DFT results

Formula  Space group  System  measured  Functional  Remark  Result
V2Se3Te  R3m  -  -  MN15-L  -  total magnetic moment per atom 0.35 μB/atom
PbRuO3  P21/m  -  -  LDA  -  CBM effective mass 1.16 m_e
Co5Ti  F-43m  -  -  vdW-DF-cx+SOC  doubtful  calculated energy gap 0.00 eV
AlCr4Ga  Cmmm  -  -  r2SCAN  doubtful: the reference from which the result counts may be unsound  heat of formation 0.08 eV per atom
Pb2Cd4Se3Te3  Cm  -  -  HSE06  -  a 7.536 Å; unit-cell edge length b 13.52 Å; length of lattice vector c 8.758 Å; D_calc 6.054 g cm⁻³; average distance from each atom to its closest neighbor 2.782 Å; angle between the a and c axes of the conventional cell 114.2 degrees
CNSn4Zr4  C2/m  -  -  HSE12s  -  density of electronic states g(E) within roughly 0.2 eV on either side of the Fermi level 0.644 states/eV per atom
NiPt2Ta  I4/mmm  +2% [001] uniaxial strain  -  EAM (force field)  doubtful: it relaxed to a cell whose proportions differ from the given one's by over 8%  volume per atom 14.5 Å3/atom
GeSe  P63/mmc  at 1 GPa  GeSe (Pnma) at ambient pressure: volume = 22.91 Å³/atom (diffraction)  PET-OMat-S (machine-learned potential)  -  volume per atom 22.9 Å3/atom
Al5Cu2IrNi2  P4mm  -  -  PET-OMat-S (machine-learned potential)  -  Hill-averaged shear modulus GH 59.03 GPa; E_Hill 156.7 GPa; elastic stiffness coefficient c11 196.8 GPa; elastic stiffness coefficient c12 122.2 GPa; elastic stiffness coefficient c13 136.4 GPa; elastic stiffness coefficient c33 175.7 GPa
AgNa2PS4  I-4  -  -  r2SCAN  -  CBM effective mass 0.92 m_e
Zn2Hg2STe3  P3m1  -  -  r2SCAN  -  volume per atom 29.6 Å3/atom
O7Sc2Sr3  I4/mmm  -  -  r2SCAN  -  calculated energy gap 0.00 eV
MnO3Ti  R3c  P = 7.5 GPa  -  PBEsol  -  total magnetic moment per atom 0.00 μB/atom
CoGeMn  I4mm  -  -  SevenNet-l3i5 (machine-learned potential)  doubtful: it relaxed to a cell whose proportions differ from the given one's by over 8%  B0 123 GPa
Zr2MnIr2RhAl2  P-4m2  -  -  r2SCAN  -  density of electronic states g(E) within roughly 0.2 eV on either side of the Fermi level 0.242 states/eV per atom
Na2CdBr4  Cmmm  -1.5% uniaxial strain along [001]  -  HSE06  -  energy at which optical absorption first reaches 10 per micrometre 5.335 eV; reflectance at 589 nm 7.739 %; refractive index at a wavelength of 589 nm 1.771; optical extinction coefficient at a wavelength of 589 nm 0.000; refractive index at a wavelength of 193 nm 2.150; optical extinction coefficient at a wavelength of 193 nm 0.524
Si7Y3  Cmmm  -  -  r2SCAN  -  density of electronic states g(E) within roughly 0.2 eV on either side of the Fermi level 0.304 states/eV per atom
Cd3MgSSe3  P3m1  -  -  vdW-DF3-opt1  -  CBM effective mass 0.10 m_e
Ca2In4O9Sr  R32  -  -  PBEsol  -  volume per atom 14.0 Å3/atom
O6RuSrTe  P312  -2.25% (0001) biaxial strain, out-of-plane dimension fixed  -  mTASK  -  total magnetic moment per atom 0.22 μB/atom
Li4NCl  R-3m  +3% biaxial strain in the (10-10) plane  unstrained Li4NCl (R-3m): a = 3.661, c = 19.743 Å (powder X-ray diffraction)  PBEsol  -  a 3.610 Å; length of lattice vector c 20.21 Å; D_calc 1.653 g cm⁻³; average distance from each atom to its closest neighbor 2.075 Å; shortest Li–X distance (X in the first shell) 1.935 Å; distance from Li to its farthest first-shell neighbor 2.158 Å
Ag3La4Ru  Pmm2  -  -  SevenNet-l3i5 (machine-learned potential)  -  Hill-averaged shear modulus GH 10.68 GPa; E_Hill 30.03 GPa; Poisson's ratio (Voigt–Reuss–Hill average) 0.406; longitudinal sound velocity vl (polycrystalline) 3.042 km s⁻¹; polycrystalline transverse sound velocity 1.209 km s⁻¹; elastic Debye temperature θD 134.5 K
cotunnite-type CdF2  -  -  CdF2 (Fm-3m): volume = 13.03 Å³/atom (diffraction)  PBEsol  -  volume per atom 12.1 Å3/atom
AlInTi2  P4/mmm  (100) in-plane biaxial strain of +0.8%  -  HSE06  -  density of electronic states g(E) within roughly 0.2 eV on either side of the Fermi level 0.543 states/eV per atom; average vF 4.322 10⁵ m/s; E(ε) − E(0) 1.603 meV atom⁻¹; mean in-plane stress (negative in compression) 1.738 GPa
Rh2Se6Sr  P-31m  -  -  WC  -  density of electronic states g(E) within roughly 0.2 eV on either side of the Fermi level 0.423 states/eV per atom
CuInIrTa  F-43m  -  -  vdW-DF-C09  -  Hill-averaged shear modulus GH 37.87 GPa; E_Hill 107.5 GPa; elastic stiffness coefficient c11 227.2 GPa; elastic stiffness coefficient c12 217.4 GPa; elastic stiffness coefficient c44 103.9 GPa
S6Ti2W  P-6m2  same cell size and shape as WMo2S6  -  r2SCAN+D3(BJ)  -  average distance from each atom to its closest neighbor 2.394 Å; mean Ti-site bond distance (CN = 6) 2.389 Å
Zr4MoN4  I4/m  -  -  r2SCAN+rVV10  -  calculated energy gap 0.00 eV
Ag2GaIn6  P-3m1  -  -  PBEsol  -  heat of formation 0.04 eV per atom
Bi2PbSn  I-42d  -  -  r2SCAN  -  density of electronic states g(E) within roughly 0.2 eV on either side of the Fermi level 0.608 states/eV per atom
YLi2Sn2  P4/nmm  -  -  r2SCAN  doubtful: it relaxed to a cell whose proportions differ from the given one's by over 8%  density of electronic states g(E) within roughly 0.2 eV on either side of the Fermi level 0.380 states/eV per atom
AgAuZnSiS4  I-4  -  -  PBEsol  doubtful  directionally averaged hole effective mass (harmonic mean) 0.346 m_e